Computed values

PBE+D3(BJ) gives hexagonal zinc tin nitride ZnSnN2 in P-6m2, No. 187 an electronic density of states near the Fermi level (within about 0.2 eV) of 0.262 states/eV per atom and an average electron speed at the Fermi level of 2.861 10⁵ m/s. DFT (r2SCAN) predicts that tetragonal GaGeSbTe4 in I-4m2, No. 119 (same cell size and shape as ScGeSbTe4) has an electronic density of states near the Fermi level (within about 0.2 eV) of 0.450 states/eV per atom. DFT (PBEsol) predicts that B33 CuZr (biaxially strained by +3% in the (100) plane) has an electronic density of states near the Fermi level (within about 0.2 eV) of 1.040 states/eV per atom, an average electron speed at the Fermi level of 2.347 10⁵ m/s, an E(ε) − E(0) of 16.66 meV per atom and an average in-plane normal stress (+ tensile, − compressive) of 4.869 GPa. DFT (LDA) predicts that tetragonal strontium calcium germanide SrCa6Ge in P4/mmm, No. 123 (remark: doubtful: the k-mesh, or the interpolation on it, may be too coarse) has an electronic density of states near the Fermi level (within about 0.2 eV) of 0.794 states/eV per atom. DFT (PBE) predicts that orthorhombic tantalum vanadium tungsten silicide TaV2WSi4 in Pmmm, No. 47 (external pressure of 4 GPa) has an electronic density of states near the Fermi level (within about 0.2 eV) of 0.622 states/eV per atom. RPBE predicts that WCrB8 in C2/m has an electronic density of states near the Fermi level (within about 0.2 eV) of 0.115 states/eV per atom. DFT (PBEsol) predicts that orthorhombic copper nickel chloride CuNiCl4 in Cmmm, No. 65 has an electronic density of states near the Fermi level (within about 0.2 eV) of 0.590 states/eV per atom, a spin polarisation near the Fermi level of 66.41 % and a maximum site-projected spin moment of 1.084 μB. revTPSS gives trigonal intermetallic PtCo2Ni in P3m1, No. 156 an electronic density of states near the Fermi level (within about 0.2 eV) of 0.822 states/eV per atom, an average electron speed at the Fermi level of 3.766 10⁵ m/s, a spin polarisation near the Fermi level of -59.90 % and a maximum site-projected spin moment of 1.800 μB. DFT (PBE) predicts that hexagonal tin germanide SnGe in P63/mmc, No. 194 (external pressure of 4 GPa) has an electronic density of states near the Fermi level (within about 0.2 eV) of 0.531 states/eV per atom and an enthalpy difference with respect to the I-4m2 structure of 48.01 meV per atom. DFT (LDA) predicts that rhombohedral intermetallic Ag2Cu3NiIn2 in R3m, No. 160 (external pressure of 3 GPa) has an electronic density of states near the Fermi level (within about 0.2 eV) of 0.344 states/eV per atom. DFT (LDA) gives InLiO in P4/mmm (at 10 GPa) an electronic density of states near the Fermi level (within about 0.2 eV) of 0.126 states/eV per atom. WC gives alpha-Hf an electronic density of states near the Fermi level (within about 0.2 eV) of 0.830 states/eV per atom and an average electron speed at the Fermi level of 3.479 10⁵ m/s. DFT (PBEsol) predicts that rhombohedral Zr2CN in R-3m, No. 166 (biaxially strained by +1.5% in the (0001) plane) has an electronic density of states near the Fermi level (within about 0.2 eV) of 0.261 states/eV per atom and an average electron speed at the Fermi level of 7.924 10⁵ m/s. DFT (PBE) predicts that orthorhombic intermetallic PdCuSn8 in C222, No. 21 (same cell size and shape as PdAuSn8) has an electronic density of states near the Fermi level (within about 0.2 eV) of 0.432 states/eV per atom. optB88-vdW gives tetragonal intermetallic RuCuAl4 in I422, No. 97 (uniaxial [110] strain of +0.5%) an electronic density of states near the Fermi level (within about 0.2 eV) of 0.517 states/eV per atom, an E(ε) − E(0) of 0.202 meV per atom and a uniaxial stress σ (positive in tension) of 0.729 GPa. DFT (PBEsol) gives tetragonal intermetallic Ag2CuAl2 in I4/mmm, No. 139 (same cell size and shape as Co2CuAl2) (remark: doubtful) an electronic density of states near the Fermi level (within about 0.2 eV) of 0.199 states/eV per atom. DFT (PBEsol) gives hexagonal zirconium titanium nitride ZrTiN2 in P-6m2, No. 187 (biaxially strained by -0.75% in the (0001) plane) an electronic density of states near the Fermi level (within about 0.2 eV) of 0.282 states/eV per atom, an E(ε) − E(0) of 2.486 meV per atom and an average in-plane normal stress (+ tensile, − compressive) of -4.614 GPa. When La2NiTiO6 (P21/c) at ambient pressure is measured, the ordered moment is 2.05 μB (for Ni, 1.5 K, neutron powder diffraction). DFT (PBEsol) predicts that tetragonal lanthanum nickel titanium oxide La2NiTiO6 in P4/mmm, No. 123 (external pressure of 6 GPa) has an electronic density of states near the Fermi level (within about 0.2 eV) of 0.192 states/eV per atom, a spin polarisation near the Fermi level of 6.10 % and a maximum site-projected spin moment of 0.273 μB. r2SCAN+rVV10 gives hexagonal intermetallic RuIr in P-6m2, No. 187 (under biaxial strain of -3% in the (0001) plane, other dimensions fixed) an electronic density of states near the Fermi level (within about 0.2 eV) of 0.810 states/eV per atom, an average electron speed at the Fermi level of 6.187 10⁵ m/s, an E(ε) − E(0) of 77.67 meV per atom and an average in-plane normal stress (+ tensile, − compressive) of -32.52 GPa. revPBE predicts that monoclinic platinum cobalt nickel silicide PtCoNi2Si4 in Pm, No. 6 (same cell size and shape as PtPdNi2Si4) has an electronic density of states near the Fermi level (within about 0.2 eV) of 0.350 states/eV per atom. MS2 gives Ca2CuO2Cl2 in I4/mmm (+1% biaxial strain in the (001) plane) an electronic density of states near the Fermi level (within about 0.2 eV) of 0.115 states/eV per atom. DFT (LDA) gives tetragonal intermetallic Ag3Al5 in P4/mmm, No. 123 (biaxially strained by +2% in the (001) plane) an electronic density of states near the Fermi level (within about 0.2 eV) of 0.344 states/eV per atom. DFT (r2SCAN) gives tetragonal intermetallic TaNiAgZn in P4mm, No. 99 (external pressure of 8 GPa) an electronic density of states near the Fermi level (within about 0.2 eV) of 0.669 states/eV per atom. WC predicts that tetragonal tantalum vanadium nitride TaVN2 in P4/mmm, No. 123 (remark: doubtful) has an electronic density of states near the Fermi level (within about 0.2 eV) of 0.710 states/eV per atom. DFT (PBEsol) predicts that Zr2CSn MAX phase in P63/mmc (+1.5% biaxial strain in the (0001) plane) has an electronic density of states near the Fermi level (within about 0.2 eV) of 0.380 states/eV per atom, an E(ε) − E(0) of 5.763 meV per atom and an average in-plane normal stress (+ tensile, − compressive) of 3.668 GPa. DFT (PBEsol) predicts that trigonal WTi3CN3 in P3m1, No. 156 (uniaxial [11-20] strain of +0.5%) has an electronic density of states near the Fermi level (within about 0.2 eV) of 0.665 states/eV per atom. DFT (r2SCAN) predicts that rhombohedral intermetallic GdYBi2 in R-3m, No. 166 (same cell size and shape as GdYSb2) (remark: doubtful) has an electronic density of states near the Fermi level (within about 0.2 eV) of 0.120 states/eV per atom and a spin polarisation near the Fermi level of 14.68 %. DFT (LDA) predicts that Co3V2Si4 in P-3m1 has an electronic density of states near the Fermi level (within about 0.2 eV) of 0.365 states/eV per atom. rSCAN predicts that cubic Te in Pm-3m, No. 221 has an electronic density of states near the Fermi level (within about 0.2 eV) of 0.543 states/eV per atom and an average electron speed at the Fermi level of 16.12 10⁵ m/s. LDA (VWN) predicts that 1T-VTe2 in P-3m1, No. 164 (+3% [0001] uniaxial strain, lateral dimensions fixed) has an electronic density of states near the Fermi level (within about 0.2 eV) of 0.920 states/eV per atom, an average electron speed at the Fermi level of 2.814 10⁵ m/s and a maximum site-projected spin moment of 0.000 μB. DFT (PBEsol) predicts that rhombohedral intermetallic CoAl in R-3m, No. 166 has an electronic density of states near the Fermi level (within about 0.2 eV) of 0.902 states/eV per atom, an average electron speed at the Fermi level of 3.323 10⁵ m/s, a spin polarisation near the Fermi level of -43.16 % and a maximum site-projected spin moment of 0.785 μB. DFT (PBE) predicts that rock salt VH in Fm-3m, No. 225 has an electronic density of states near the Fermi level (within about 0.2 eV) of 0.811 states/eV per atom and an average electron speed at the Fermi level of 2.945 10⁵ m/s.